MACE-MPA-0 (machine-learned potential) gives MgHfZnGa intermetallic (Pmmm) ((010)-plane biaxial strain: +2.25%) a volume of 18.2 Å³ per atom.

PBEsol gives Ti4NbCo intermetallic (P4/mmm) (applied [001]–[100] shear of +2.25%) (remark: without LO-TO splitting) a highest-frequency Γ mode without LO–TO splitting of 303 cm^-1.

HSE06 gives Heusler MgYZn2 a DOS within ~0.2 eV of EF of 0.328 states/eV per atom and a ⟨vF⟩ of 8.200 10⁵ m/s.

mBEEF predicts that the titanium sulfide TiS (P-6m2) has a volume of 14.8 Å³ per atom. Experimentally, TiS (R-3m) has a volume of 14.86 Å³/atom (diffraction).

HSE06 predicts that InO3Si (P-31m) has a lattice parameter a of 5.196 Å, a unit-cell parameter c of 5.766 Å, a crystal density of 4.702 g/cm³ and a mean distance to the closest neighbouring atom of 1.761 Å.

SCAN predicts that CsCl-type InPd has a DOS within ~0.4 eV of EF of 0.317 states/eV per atom.

HSE06 predicts that SnGe2SeTe2 (Cm) has a volume of 27.8 Å³ per atom.

LDA gives ScIn3 intermetallic (I4/mmm) (in the YIn3 lattice) a DOS within ~0.2 eV of EF of 0.588 states/eV per atom and a ⟨vF⟩ of 6.557 10⁵ m/s.

PBEsol gives BaMgAu2In2 intermetallic (P-3m1) a lowest q = 0 optical phonon frequency ν_opt (minus sign if imaginary) of 42.49 cm^-1.

r²SCAN gives the indium gallium aluminum antimonide InGaAl2Sb4 (Cm) a mh* (harmonic average over directions) of 0.137 m0.

r²SCAN predicts that wurtzite BeTe has a lattice parameter a of 3.989 Å, a unit-cell parameter c of 6.590 Å, a crystal density of 4.996 g/cm³, a mean distance to the closest neighbouring atom of 2.449 Å, a shortest center-to-vertex distance in the Te coordination polyhedron of 2.449 Å and a maximum distance from Te to its first-shell neighbors of 2.461 Å. Measurements on BeTe (zincblende, F-43m) find a density of 5.09 g/cm³ (calculated density).

r²SCAN predicts that Ga2SSe2 (Imm2) has a maximum distance from S to its first-shell neighbors of 2.214 Å.

spline MEAM (force field) gives α-Ti (P63/mmc) (+2% uniaxial strain along [0001]) an energy difference ΔE with respect to the unstrained lattice of 3.063 meV atom⁻¹ and a uniaxial tensile stress (negative in compression) of 2.778 GPa.

r²SCAN gives ScTiCu4In2 intermetallic (P4/mmm) a lattice parameter a of 4.444 Å, a unit-cell parameter c of 6.260 Å, a crystal density of 7.745 g/cm³ and a mean distance to the closest neighbouring atom of 2.698 Å.

PBEsol gives AlAsB3N3 (R3m) a bulk modulus B0 of 211 GPa.

DD-PBE0 predicts that the magnesium lanthanum oxide MgLa2O4 (Cmce) has a computed band gap Eg of 5.38 eV.

r2SCAN+rVV10 predicts that Hf2S4Se4TiZr (P1) has a mh* (harmonic average over directions) of 0.279 m0.

LDA predicts that hexagonal WO3 (P6/mmm) has a heat of formation of -2.57 eV per atom. In experiments on WO3 (P21/c), the formation enthalpy is -842.9 kJ/mol.

HSE06 predicts that BaCuSn3 intermetallic (I4mm) ((100)-plane biaxial strain: +1%) has a DOS within ~0.2 eV of EF of 0.224 states/eV per atom, an energy difference ΔE with respect to the unstrained lattice of -3.218 meV atom⁻¹ and a mean in-plane stress σ∥ (positive = tensile) of -0.370 GPa.

PBEsol gives Cd3Se2Te3Zn2 (R3m) ((0001)-plane biaxial strain: -1.5%) a computed band gap Eg of 0.26 eV.

r²SCAN predicts that ordered In0.8Ga0.2As (R3m) (remark: without LO-TO splitting) has a highest-frequency Γ mode without LO–TO splitting of 253 cm^-1. Measurements on In0.8Ga0.2As (alloy, F-43m) find a highest zone-centre phonon of 250 cm⁻¹ (far-infrared reflectivity).

HSE06 gives AsLiO4Zn (I-4) a computed band gap Eg of 5.22 eV.

LDA gives Ti6Nb2MoNi3 intermetallic (Cmmm) a DOS within ~0.4 eV of EF of 1.112 states/eV per atom.

HSE06 gives SnGeSe4 (C2) (-3% uniaxial strain along [100]) a lowest q = 0 optical phonon frequency ν_opt (minus sign if imaginary) of 47.60 cm^-1.